Calculated properties

Formula; Symmetry; System; Method; Result; expt.
CaCO₃; Ama2; -; hybrid DFT (HSE06); computed band gap 6.62 eV; -
Pt6ZnGa; Fm-3m; -; DFT (r2SCAN); resistivity ρ at 300 K 29.4 μΩ cm; -
Ga8S9; P-3m1; -; DFT (r2SCAN); static dielectric constant ε_0 8.9; -
IrPtBa₂N₂; P4/mmm; -; DFT (r2SCAN); "ρ 8.83 g/cm3; cohesive energy 5.16 eV per atom; D(E_F) 0.294 per eV per atom"; -
BiPtBa; P6₃/mmc; -; DFT (PBEsol); computed band gap 0.00 eV; -
ZrCu4Ag; F-43m; -; DFT (r2SCAN); atomic volume 13.9 Å³/atom; -
NiH; Fm-3m; -; PET-OMat, quasi-harmonic to first order (on a structure that the potential relaxed and DFT didn't); "mean linear thermal expansivity at room temperature calculated with a machine-learned force field (MLFF) 18.4 ppm/K; average Grüneisen parameter at room temperature from a machine-learning potential 2.09; lattice thermal expansion coefficient (1/a)(da/dT) at room temperature with an ML potential 18.4 ppm/K; coefficient of thermal expansion in the b direction at room temperature calculated with a machine learning interatomic potential 18.4 ppm/K; thermal expansion coefficient along the c axis at room temperature from a machine-learned potential 18.4 ppm/K"; -
RbAsF₆; R3̄; -; DFT (r2SCAN); total magnetic moment per atom 0.00 μB per atom; -
Na₃PO₄; Pmn2₁; -; DFT (r2SCAN); static dielectric constant ε_0 4.5; -
LiGeBO₄; I4̄; -; r²SCAN+rVV10; "ρ 3.71 g/cm3; signed distance to the hull of all other phases (positive above) 5 meV per atom; cohesive energy 5.64 eV per atom"; -
CsBiHgSe3; Cmcm; gap: own, wavelength: 2000, thickness: 500; r²SCAN+rVV10; "computed energy of the absorption threshold above the fundamental gap 0.16 eV; computed E_P at the smallest direct gap 1.53 eV; polarization anisotropy of the absorption onset 0.62 eV; linear absorption coefficient at a wavelength of 2000 nm 0.00 per μm; photovoltaic efficiency limit for an absorber thickness of 500 nm 27.0 %; index of refraction n for 2000 nm light 3.12"; -
Ta₂Cu₃Tl₃S₈; C2; -; DFT (r2SCAN); atomic volume 25.1 Å³/atom; -
Ra2Pt; P63mc; -; DFT (PBEsol); "Allen–Dynes logarithmic average frequency 5.2 meV; electron–phonon coupling constant times mean square phonon energy 6 meV²"; -
Na₂C₂O₄; I4₁/amd; -; DFT (r2SCAN); atomic volume 10.8 Å³/atom; Na2C2O4 (P21/c): volume = 11.92 Å³/atom (295 K, diffraction)
MgN₆; P3̄m1; -; r²SCAN+rVV10; computed band gap 4.11 eV; -
CsPtPb; P21/m; -; DFT (PBEsol); formation energy -0.25 eV per atom; -
BaB₂C₅; C2; -; DFT (r2SCAN); formation energy -0.27 eV per atom; -
GaCaLi; Pnma; -; DFT (r2SCAN); "ρ 2.94 g/cm3; signed distance to the hull of all other phases (positive above) 40 meV per atom; cohesive energy 2.50 eV per atom; D(E_F) 0.23 per eV per atom"; -
Th₅SbTe₄; I4/m; -; DFT (r2SCAN); "width of the photon-energy interval showing hyperbolic behaviour 0.00 eV; chroma C* 14; lightness L* 63; colour coordinate a* 11; b* 8; lowest principal plasma energy 4.97 eV"; -
B2 OsTi; -; -; phonons alone in PBEsol, at 300 K; electron mean free path at room temperature 56.0 nm; -
Tl₃AuBa; I4mm; -; r²SCAN+rVV10; "ρ 10.67 g/cm3; signed distance to the hull of all other phases (positive above) 7 meV per atom; cohesive energy 3.02 eV per atom; D(E_F) 0.49 per eV per atom"; -
BiCO₂I₃; R32; -; r²SCAN+rVV10; "ρ 4.71 g/cm3; signed distance to the hull of all other phases (positive above) 149 meV per atom; cohesive energy 3.64 eV per atom"; -
Ta₂NaRbO₆; Pmm2; -; DFT (r2SCAN); "high-frequency relative permittivity 4.75; lowest optical phonon frequency 49 cm⁻¹; highest zone-centre vibrational frequency including the LO shift 897 cm⁻¹; Na vibrational wavenumber (in phase with its own images) 122 cm⁻¹"; -
Sn₂InIBr₄; I4/mcm; -; hybrid DFT (HSE06); computed band gap 2.20 eV; -